La3Os2O10 (C2/m): theory against experiment

Volume: calculated: GGA-PBE 13.42 Å³/atom; r²SCAN 13.18 Å³/atom | lab: 13.17 Å³/atom (diffraction)